Simulation summary

crystal  symmetry  case  experiment  theory  calculated bandgap energy [eV]
Ni0.5Mn0.5WO4  P2/c, No. 13  randomly mixed alloy  -  HSE06  3.0
stannite Cu2ZnGeSe4  I-42m  -  Cu2ZnGeSe4 (tetragonal): band gap = 1.63 eV  r2SCAN  0.1
monoclinic Ru3Si4Zr2  C2/c, No. 15  -  band gap = 0 eV (a metal, no gap)  r2SCAN  0.0
CuIn0.375B0.625Se2  I-42d, No. 122  randomly mixed alloy  -  HSE06  1.8
YCr0.75Mn0.25O3  Pnma, No. 62  randomly mixed alloy  -  HSE06  2.8
Ge0.867Mg0.133Te  R3m, No. 160  randomly mixed alloy  -  HSE06  1.1
orthorhombic IrNiO4  Cmmm, No. 65  -  -  r2SCAN  0.0
Ga4As3N  P-43m  -  -  r2SCAN  0.0
Sc0.5Y0.5VO4  I41/amd, No. 141  randomly mixed alloy  -  HSE06  4.3
Gd0.625Sc0.375AlO3  Pnma, No. 62  randomly mixed alloy  -  HSE06  6.4
Pb0.938Ni0.062S  Fm-3m  random alloy  -  HSE06  0.9
Zn0.25Mg0.75GeAs2  I-42d, No. 122  randomly mixed alloy  -  HSE06  1.3